Calculated properties

With MACE-MPA-0 (machine-learned potential), we obtain for Mg5S3SeTe (R3m) a bulk modulus B0 of 49 GPa.
Calculations on Cd6TeS5 (P1) with DFT-LDA (remark: doubtful: it includes the strain energy of another functional's geometry) yield a ΔE_mix vs. P3121 CdTe and P3121 CdS of 21.19 meV atom⁻¹.
Calculations on YScAu2Ge2 (P3m1) (biaxially strained by +1.6% in the (0001) plane) with rev-vdW-DF2 yield an atomic volume of 20.1 Å3/atom.
In the lab, C6H4ClNO2 (P1) at ambient pressure shows a volume of 11.08 Å³/atom (90 K, diffraction). Calculations on C6H4ClNO2 (P1) (at a pressure of 4 GPa) with rVV10 yield an atomic volume of 9.3 Å3/atom.
Calculations on monoclinic zinc tungstate with DD-RSH-CAM yield a computed bandgap of 5.72 eV.
With HSE06 hybrid DFT, we obtain for ScCu4Sn (F-43m) an atomic volume of 15.0 Å3/atom.
With HSE06 hybrid DFT, we obtain for InGa3PBi3 (Pmm2) an atomic volume of 30.2 Å3/atom.
Calculations on CaAuZn3 (I4mm) with optB86b-vdW (remark: doubtful: it includes the strain energy of another functional's geometry) yield a formation energy from the elements of -0.39 eV atom⁻¹.
With r2SCAN meta-GGA, we obtain for CsGaNH (P3m1) a wavenumber of the lowest-lying optical phonon at the Brillouin zone centre (negative if imaginary) of 71.43 cm⁻¹, an average electronic part of the relative permittivity of 5.210, an orientationally averaged refractive index in the long-wavelength limit of 2.283 and a birefringence (ne − no) of 0.016.
With DFT (PBEsol), we obtain for ordered ZnS0.2Te0.8 (R3m) an elastic stiffness coefficient c13 of 31.54 GPa, an elastic stiffness coefficient c33 of 100.8 GPa, an elastic stiffness coefficient c44 of 21.89 GPa, a νH of 0.299, an isotropic aggregate VP of 3.960 km s⁻¹ and an isotropic aggregate VS of 2.121 km s⁻¹.
Calculations on Sc2CuO4 (P4/ncc) with DFT (PBEsol) (remark: not the ground state) yield a computed bandgap of 0.00 eV.
With SevenNet-l3i5 (machine-learned potential), we obtain for Mg2InN (R-3m) a wavenumber of the lowest-lying optical phonon at the Brillouin zone centre (negative if imaginary) of 47.86 cm⁻¹.